{"formula": "cubic Ag2PtCl6", "sg": "Fm-3m", "case": "constrained to the K2PtCl6 lattice", "xc": "HSE06@PBE", "calculated Eg [eV]": 3.03}
{"formula": "zinc-blende GaAs", "sg": "F-43m", "case": "-3% (001) biaxial strain", "xc": "GW (G₀W₀@PBE)", "calculated Eg [eV]": 1.47, "experimental value": "unstrained GaAs (F-43m): band gap = 1.4 eV (300 K)"}
{"formula": "stishovite (SiO2)", "sg": "P4_2/mnm", "case": "uniaxial strain ∥ [100]: +1%", "xc": "PBE+D3", "calculated Eg [eV]": 5.43, "experimental value": "unstrained SiO2 (P42/mnm): optical gap = 8.75 eV (single crystal, 290 K, optical absorption threshold)"}
{"formula": "cubic ordered Sr0.25Ca0.75O", "sg": "Pm-3m", "xc": "HSE06@PBE", "calculated Eg [eV]": 5.30}
{"formula": "antifluorite Rb2S", "sg": "Fm-3m", "case": "-1.6% (001) biaxial strain", "xc": "PBE0@PBE", "calculated Eg [eV]": 3.78}
{"formula": "tetragonal ordered Mg0.5Zn0.5O", "sg": "P-4m2", "xc": "PBE0@PBE", "calculated Eg [eV]": 4.48, "experimental value": "Mg0.5Zn0.5O (alloy): band gap = 4.5 eV (film, metastable solid solution)"}
{"formula": "antifluorite Li2Te", "case": "uniaxial strain ∥ [111]: +1.2%", "xc": "mBJ", "calculated Eg [eV]": 3.34}
{"formula": "trigonal Ti2TaC2N", "sg": "P-3m1", "case": "constrained to the Hf2TaC2N lattice", "xc": "optB88-vdW", "calculated Eg [eV]": 0.00}
{"formula": "cubic ZrV", "sg": "Pm-3m", "xc": "DFT (LDA)", "calculated Eg [eV]": 0.00}
{"formula": "GaB2N2P", "sg": "P3m1", "case": "on the lattice of AlB2N2P", "xc": "HSE03", "calculated Eg [eV]": 1.21}
{"formula": "TiSiC2", "sg": "P-4m2", "case": "-3% biaxial strain in the (110) plane", "xc": "hybrid DFT (HSE06)", "remark": "doubtful: the step to a band edge, which was taken from another method's bands, may not hold here", "calculated Eg [eV]": 0.90}
{"formula": "rhombohedral ordered Ge0.5Si0.5C", "sg": "R3m", "case": "biaxially strained by +2.4% in the (0001) plane, cell otherwise fixed", "xc": "PBE0@PBE", "calculated Eg [eV]": 1.93}
{"formula": "rhombohedral LiNO3", "sg": "R-3c", "xc": "DFT-PBE", "calculated Eg [eV]": 3.11}
{"formula": "dolomite CaMgC2O6", "case": "under 12 GPa pressure", "xc": "DFT-PBE", "calculated Eg [eV]": 5.20}
{"formula": "cubic antiperovskite K3BrO", "xc": "DFT (r2SCAN)", "calculated Eg [eV]": 1.35}
{"formula": "ZB InP", "xc": "hybrid DFT (HSE06)", "calculated Eg [eV]": 1.46, "experimental value": "band gap = 1.35 eV (300 K)"}
{"formula": "AlBNAs", "sg": "R3m", "xc": "HSE06@PBE", "calculated Eg [eV]": 0.96}
{"formula": "Ba2ZnWO6", "sg": "Fm-3m", "xc": "GLLB-SC", "calculated Eg [eV]": 5.05}
{"formula": "rhombohedral ordered Ga0.75Al0.25As", "sg": "R3m", "xc": "mBJ", "calculated Eg [eV]": 1.67, "experimental value": "Ga0.75Al0.25As (alloy, F-43m): band gap = 1.81 eV (film, 300 K, direct, reflectivity)"}
{"formula": "SrMoS4", "sg": "I41/a", "xc": "HSE06@PBE", "calculated Eg [eV]": 1.78}
{"formula": "Y2MgB6", "sg": "R-3m", "xc": "revPBE", "calculated Eg [eV]": 0.00}
{"formula": "Cu3SbTe4", "sg": "P-43m", "xc": "DFT (LDA)", "calculated Eg [eV]": 0.00}
{"formula": "B2 PdCu", "case": "uniaxial strain ∥ [110]: +2%", "xc": "DFT (LDA)", "calculated Eg [eV]": 0.00, "experimental value": "unstrained PdCu (Pm-3m): band gap = 0 eV (metallic, no gap)"}
{"formula": "zinc-blende GaSb", "sg": "F-43m", "case": "+0.75% uniaxial strain along [111]", "xc": "DFT-PBEsol", "calculated Eg [eV]": 0.00, "experimental value": "unstrained GaSb (F-43m): band gap = 0.68 eV (300 K)"}